First-principles data

* MgAlNbWN₄ (space group No. 156): DFT (r2SCAN) bulk modulus 260 GPa
* Ir3SbO8 (space group Immm): DFT (r2SCAN) bulk modulus 269 GPa
* FePd2Au (space group I4/mmm): DFT (r2SCAN) bulk modulus 177 GPa
* Mn₃FeC (space group No. 221): DFT (r2SCAN) bulk modulus 129 GPa
* BeB₄O₆(OH)₂ (space group No. 4): DFT (r2SCAN) bulk modulus 139 GPa
* RuO₂ (space group No. 60): DFT (r2SCAN) bulk modulus 252 GPa; vs observed: RuO2 (phase not stated): bulk modulus 270 GPa (isothermal)
* Mg₄Te₃S (space group No. 25): r2SCAN+rVV10 bulk modulus 43 GPa
* Mo₂Mn₄Zn₄GaAl₂B₂ (space group No. 65): DFT (r2SCAN) bulk modulus 127 GPa
* BiPO₄ (space group No. 198): DFT (r2SCAN) bulk modulus 54 GPa; vs observed: BiPO4 (monazite-type monoclinic (phase II), P21/c): bulk modulus 101 GPa (300 K, high-pressure powder XRD)
* Sm₂Nb₂O₇ (space group No. 227): DFT (r2SCAN) bulk modulus 191 GPa
* brownmillerite-type Sr₂Fe₂O₅ (space group No. 46): r2SCAN+U bulk modulus 128 GPa
* GaBAs2 (space group I-42d): r2SCAN+rVV10 bulk modulus 103 GPa